Simulation summary

PET-OMat-S (machine-learned potential) run on Cu3Ir (Pm-3m) finished: bulk modulus = 181 GPa
DFT (LDA) run on Cd2Hg3ZnTe6 (Cm, #8) finished: bulk modulus = 47 GPa
PET-OMAD-S (machine-learned potential) run on ordered Hf0.5Zr0.5N (C2/m, #12) finished: bulk modulus = 253 GPa
SevenNet-0 (machine-learned potential) run on ordered In0.5Al1.5O3 (Cm, #8) finished: bulk modulus = 154 GPa
MACE-MPA-0 (machine-learned potential) run on ordered PdSi0.25Ge0.75 (Pm, #6) finished: bulk modulus = 116 GPa
EAM (force field) run on FeCoNi (Imm2, #44) finished: bulk modulus = 155 GPa [experiment: FeCoNi (alloy, Fm-3m): bulk modulus = 177 GPa (from single-crystal sound velocities)]
PET-OMat-S (machine-learned potential) run on InGa4Al3Sb8 (Pm, #6) finished: bulk modulus = 44 GPa
DFT-PBE run on CdAl2HfO6 (P-3m1, #164) finished: bulk modulus = 172 GPa
PET-OMAD-S (machine-learned potential) run on Sn2Si3Ge (Cm) finished: bulk modulus = 63 GPa
MACE-MPA-0 (machine-learned potential) run on In4AsP2Sb (I-42m, #121) finished: bulk modulus = 54 GPa
DFT-PBE run on MgCd4S4Te (I-4m2, #119) finished: bulk modulus = 50 GPa
DFT-PBEsol run on InAl2As2Sb (P3m1, #156) finished: bulk modulus = 57 GPa
SevenNet-0 (machine-learned potential) run on Ge3CSi6 (Cm, #8) finished: bulk modulus = 77 GPa
DFT-PBEsol run on Li9BiSb2 (Immm, #71) finished: bulk modulus = 33 GPa
SevenNet-0 (machine-learned potential) run on GeCSi6O16 (P-4, #81) finished: bulk modulus = 32 GPa
PET-OMat-S (machine-learned potential) run on TaWMo2Si8 (Cmm2, #35) finished: bulk modulus = 199 GPa
PET-MAD-S 1.6 (machine-learned potential) run on In4GaP3Sb2 (R3m, #160) finished: bulk modulus = 54 GPa
PET-OMat-S (machine-learned potential) run on FeCu4Al5 (C2/m, #12) finished: bulk modulus = 113 GPa
DFT-PBE run on Zr3NbB8 (P6/mmm, #191) finished: bulk modulus = 250 GPa
PET-MAD-S 1.6 (machine-learned potential) run on ThCr2B6 (Immm, #71) finished: bulk modulus = 209 GPa
SevenNet-0 (machine-learned potential) run on SnSiGeO6 (P1, #1) finished: bulk modulus = 29 GPa
DFT-PBEsol run on SnGe2Si3N8 (Pm, #6) finished: bulk modulus = 157 GPa
MACE-MPA-0 (machine-learned potential) run on Ag9In2Sn (P-3m1, #164) finished: bulk modulus = 68 GPa
GFN1-xTB (tight binding) run on In3AlGa2N6 (Cm, #8) finished: bulk modulus = 86 GPa
PET-OMat-S (machine-learned potential) run on Co (Fm-3m) finished: bulk modulus = 169 GPa [experiment: bulk modulus = 182 GPa (300 K)]
MACE-MPA-0 (machine-learned potential) run on ordered Sn0.5Si0.5O2 (C2, #5) finished: bulk modulus = 35 GPa
PBE+D3 run on BiSbSTe2 (C2/m, #12) finished: bulk modulus = 26 GPa
DFT-PBEsol run on PdPtSn8 (C222, #21) finished: bulk modulus = 71 GPa
DFT-PBEsol run on Ge4SnSiN8 (R3m) finished: bulk modulus = 231 GPa
DFT-PBEsol run on Be3Zn3Se3Te2S (P31m) finished: bulk modulus = 65 GPa
DFT-PBE run on MoW2O9 (Cmmm) finished: bulk modulus = 172 GPa
PET-MAD-S 1.6+D3(BJ) (machine-learned potential) run on BiSb3Se3Te3 (Pm, #6) finished: bulk modulus = 30 GPa